Calculated properties

According to DFT (PBEsol), 2H-MoSe₂ has an average volume per atom of 20.3 Å^3/atom. At the rev-vdW-DF2 level, DyCuGe (P6₃mc, hexagonal) shows an a-axis length of 4.238 Å and a cell length c of 7.173 Å. Measurements on DyCuGe (P63mc) find a = 4.231, c = 7.179 Å (polycrystal, 300 K, powder XRD). At the rev-vdW-DF2 level, diamond cubic Si shows a longitudinal wave velocity vl of 8.69 km s⁻¹, a vT of 5.22 km s⁻¹ and a Debye temperature θD of 627 K. Experimentally, Si (Fd-3m) has a longitudinal speed of sound of 9 km/s (anisotropic), a transverse speed of sound of 5.41 km/s and a Debye temperature of 645 K (single crystal, 280 K). According to SCAN, Ca2Ge (Pnma) has a ΔHf of -0.67 eV atom⁻¹. According to HSE06, Reuss's bound, as under hydrostatic pressure, ZnWO₄ (P2/c, monoclinic) has a compression modulus of 141 GPa. Experiment gives it a bulk modulus of 153 GPa (ultrasonic velocities). At the PET-OMATPES (a learned potential that was trained on r²SCAN), at its own relaxed structure and not DFT's level, A15 Mo₃Ga shows an average volume per atom of 15.1 Å^3/atom. When it is measured, the volume is 15.11 Å³/atom (300 K, diffraction). At the DFT (PBEsol) level, lacunar spinel GaV4Se8 (F-43m) shows an average volume per atom of 19.5 Å^3/atom. In the lab, it shows a volume of 20.02 Å³/atom (diffraction). According to revTPSS, rock-salt CaO (Fm3̄m, cubic) (remark: without LO-TO splitting) has an ω_max(Γ) of 277 1/cm. In the lab, it shows a highest zone-centre phonon of 295 cm⁻¹ (infrared dielectric response). According to DFT (r2SCAN), antifluorite Mg₂Sn has a high-frequency dielectric constant ε∞ of 14.7. As measured, it has an electronic permittivity of 15.5. At the DFT (LDA) level, orthorhombic ZnSb (Pbca) shows an average volume per atom of 23.0 Å^3/atom. In the lab, it shows a volume of 24.41 Å³/atom (diffraction). At the rev-vdW-DF2 level, LaAu (Pnma, orthorhombic) shows an average volume per atom of 27.2 Å^3/atom. According to MS2, calcite-type VBO₃ (R3̄c, rhombohedral) has a magnetization M of 0.40 μB per atom. As measured, it has a net moment of 0.362 μB/atom (from static magnetisation). At the rVV10 level, Bi2CdS4 (C2/m) shows an average volume per atom of 25.4 Å^3/atom. At the revPBE+D3 level, 3R-CuFeO₂ shows a ΔHf of -0.76 eV atom⁻¹. As measured, CuFeO2 (R-3m) has a formation enthalpy of -512.9 kJ/mol, or -1.329 eV/atom (298 K). At the B3LYP level, beryllonite (NaBePO₄) (P2₁/c, monoclinic) shows an average volume per atom of 11.0 Å^3/atom. In experiments on it, the volume is 10.74 Å³/atom (diffraction). At the vdW-DF2 level, K3Ta2AsSe11 (Cc) shows an average volume per atom of 31.1 Å^3/atom. In experiments on K3Ta2AsSe11 (Cc), the volume is 27.78 Å³/atom (diffraction). At the optB88-vdW level, skutterudite CeRu₄P₁₂ shows an a-axis length of 8.122 Å. Measurements on CeRu4P12 (Im-3) find a = 8.038 Å (X-ray diffraction). At the PBEsol+U, on the crystal relaxed again in that, with a U of 3.5 eV on Fe level, magnetite (Fe₃O₄) (Fd3̄m, cubic) (remark: the highest polar mode's) shows a zone-center TO phonon frequency of 647 1/cm. At the PBE0 level, rock-salt RbBr (Fm3̄m, cubic) shows an a-axis length of 6.970 Å. Experiment gives it a = 6.87 Å (NaCl structure). According to r²SCAN+D4, phenakite-type Li₂BeF₄ has an average volume per atom of 10.6 Å^3/atom. As measured, it has a volume of 10.82 Å³/atom (diffraction). According to HSEsol, B2 TiRu (Pm3̄m, cubic) has an a-axis length of 3.032 Å. Experimentally, it has a = 3.067 Å (B2). At the r²SCAN+rVV10 level, stannite-type Cu₂CoSnS₄ (remark: the highest polar mode's) shows a zone-center TO phonon frequency of 350 1/cm. According to PBE+D3, CeRh3 (Pm-3m) has a ΔHf of -0.61 eV atom⁻¹. According to B3LYP, wurtzite CdSe (P6₃mc, hexagonal) has an a-axis length of 4.415 Å and a cell length c of 7.210 Å. Measurements on it find a = 6.05 Å.